Simulation summary

- Au2AgSn4 (space group R-3m): HSE06 (remark: without LO-TO splitting) highest phonon wavenumber at q = 0 (without LO–TO splitting) 153 cm⁻¹
- Pt6Ag2Zn (space group Fmmm, no. 69), ε_biax = +3.6% in the (001) plane: r2SCAN mean atomic volume 15.7 Å^3/atom
- NaBaHgSb (space group F-43m, no. 216): HSE06 effective mass of electrons 0.20 m_e
- MnSb4Se7 (space group C2/m), spins 120° spiral: PBEsol mean nearest-neighbour distance 2.689 Å
- platinum (space group R-3m, no. 166): AM05 electronic density of states near the Fermi level (within about 0.2 eV) 1.852 states/eV per atom, average electron speed at the Fermi level 3.518 10⁵ m/s
- Y3AlO6 (space group R3), at 9 GPa: HSE06@PBE computed bandgap 6.50 eV
- WCo2Cu (space group I4/mmm, no. 139): r2SCAN formation enthalpy 0.18 eV per atom
- ordered Sr0.5Ca0.5NbO3 (space group P4/mmm, no. 123): PBEsol mean atomic volume 12.8 Å^3/atom
- C18H4Cl4As4S4 (space group P-1, no. 2), +3% strain applied along the [001] axis: r²SCAN+D4 mean atomic volume 16.2 Å^3/atom
- Sn2GeSeTe2 (space group P3m1), -2% biaxial strain in the (0001) plane: r2SCAN strain along the (0001) plane normal 2.909 %
- indium monoselenide (space group I4/mmm, no. 139): LDA electronic density of states near the Fermi level (within about 0.2 eV) 0.166 states/eV per atom, average electron speed at the Fermi level 5.334 10⁵ m/s
- Eu2SnSeTe2 (space group Immm, no. 71): PBEsol formation enthalpy -1.28 eV per atom
- AlB2-type zirconium diboride: PET-OMat-S (machine-learned potential) mean atomic volume 10.3 Å^3/atom [observed: volume 10.18 Å³/atom (diffraction)]
- Ba2ZnF6 (space group I4/mmm), -3% biaxial strain in the (110) plane, other dimensions held: PET-OMAD-S+D3(BJ) (machine-learned potential) total energy per atom referenced to zero strain 13.21 meV/atom, average in-plane stress (σ_xx + σ_yy)/2 (tensile > 0) -5.225 GPa
- C8H12 (space group C2/c, no. 15): HSE06+D3(BJ) effective mass of electrons 2.91 m_e
- La5As4Bi (space group I4/mmm, no. 139): PET-OMat-S (machine-learned potential) formation enthalpy -1.42 eV per atom
- BeAg2SnTe4 (space group Ama2, no. 40): r2SCAN formation enthalpy -0.19 eV per atom
- ordered Zn0.8Hg0.2S0.4Te0.6 (space group Cm, no. 8): WC effective mass of electrons 0.08 m_e
- YSc4Ir5 (space group P4/mmm, no. 123): PBEsol shear modulus (VRH average) 83.13 GPa, Hill Young's modulus E_H 215.2 GPa, elastic constant C11 302.1 GPa, elastic constant C12 85.18 GPa, elastic constant C13 128.0 GPa, elastic constant C33 285.6 GPa
- rutile-type silica: r²SCAN+D3(BJ) (remark: doubtful: it includes the strain energy of another functional's geometry) energy per atom referenced to the C2/m structure -57.88 meV/atom
- Al7NSb6 (space group I-4m2, no. 119): r2SCAN mean atomic volume 25.6 Å^3/atom
- CrAl (space group Fd-3m, no. 227), (110)-plane biaxial strain: +3%, cell clamped out of plane: PBEsol average in-plane stress (σ_xx + σ_yy)/2 (tensile > 0) 8.219 GPa
- rhombohedral polonium: HSE06 K_0 52 GPa
- BaLiPt (space group P4/nmm, no. 129): HSE06 computed bandgap 0.00 eV
- Sc4Fe3Pd (space group Cmmm, no. 65): PBEsol (remark: doubtful: it relaxed to a cell whose proportions differ from the given one's by over 8%) mean atomic volume 15.3 Å^3/atom
- PdAg2Se (space group Cmcm), -0.75% biaxial strain in the (001) plane: r2SCAN d_max from Pd to its first coordination shell 2.434 Å, strain along the (001) plane normal 1.108 %
- ordered LaCuAl0.5In0.5Ga2 (space group Pmm2, no. 25), ε_biax = -1.5% in the (100) plane: mBEEF electronic density of states near the Fermi level (within about 0.2 eV) 0.273 states/eV per atom, total energy per atom referenced to zero strain 3.909 meV/atom, average in-plane stress (σ_xx + σ_yy)/2 (tensile > 0) -2.515 GPa
- LaInAl2O6 (space group R32, no. 155): LDA computed minimum direct band gap 2.069 eV
- MoRh2Ga (space group I4/mmm, no. 139): MACE-MPA-0 (machine-learned potential) elastic constant C44 85.71 GPa, Poisson's ratio ν_H in the Hill approximation 0.345, longitudinal sound speed in the polycrystalline material 5.774 km/s, transverse elastic wave velocity in the polycrystal 2.809 km/s, Debye temperature from elastic constants 386.0 K
- europium polonide (space group Fm-3m, no. 225): HSE06 net spin moment 3.50 μB/atom
- TlC4O2F2 (space group P-1, no. 2): PBEsol unit-cell edge length a 3.723 Å, unit-cell edge length b 6.854 Å, c-axis length 10.10 Å, density 4.353 g cm⁻³, mean nearest-neighbour distance 1.483 Å [observed: a = 3.718, b = 6.76, c = 10.202 Å (293 K, X-ray diffraction, on the paper's own axes)]
- Sc2MnAgC (space group P4/mmm, no. 123): PBEsol net spin moment 0.00 μB/atom